Computed values

Compound, Space group, Theory, Volume [Å³/atom], lab value
AlScCa3Sb4, Pnma, r2SCAN meta-GGA, 29, -
Ni3CuO4, Cmmm, r2SCAN+U, 9, -
Mn8Si, Cmcm, r2SCAN meta-GGA, 13, -
MAB phase AlMn2B2, -, r2SCAN meta-GGA, 10, volume = 9.35 Å³/atom (diffraction)
SnBiCl5, Pca21, r2SCAN+rVV10, 26, -
CuVSi2, I-4m2, r2SCAN meta-GGA, 12, -
PaBiS4, Pmc21, r2SCAN+rVV10, 22, -
Cs3BaSrAu4Bi, R3m, r2SCAN+rVV10, 35, -
TcMoBr7, C2/m, r2SCAN+rVV10, 27, -
GaAu3BaS4, P21/c, r2SCAN meta-GGA, 26, -
W4B, Cmcm, r2SCAN meta-GGA, 14, -
CoS2, Pa-3, r2SCAN+rVV10, 14, "volume = 14.16 Å³/atom (295 K, diffraction)"
GaZnKP2, I-4m2, r2SCAN meta-GGA, 22, -
NiGeRuO5, P-1, r2SCAN+U, 10, -
Cu2Y2O5, P21/m, r2SCAN+U, 14, Cu2Y2O5 (Pna21): volume = 13.07 Å³/atom (diffraction)
V3Nb2Ge, R-3m, DFT (PBEsol), 15, -
Sc4Mg3Ag3, R-3m, r2SCAN meta-GGA, 21, -
MgCs9I11, P63, r2SCAN meta-GGA, 59, -
BeMg2F6, Pnma, r2SCAN+U, 11, -
AuZnF3, Pca21, r2SCAN meta-GGA, 13, -
Sn2ZnSb2, C2/m, r2SCAN+rVV10, 32, -
Co2Sb2O5, Pbam, r2SCAN+U+rVV10, 14, -
FeVO3, R32, HSE06 hybrid DFT, 10, -
IrO5As, P-1, r2SCAN+rVV10, 14, -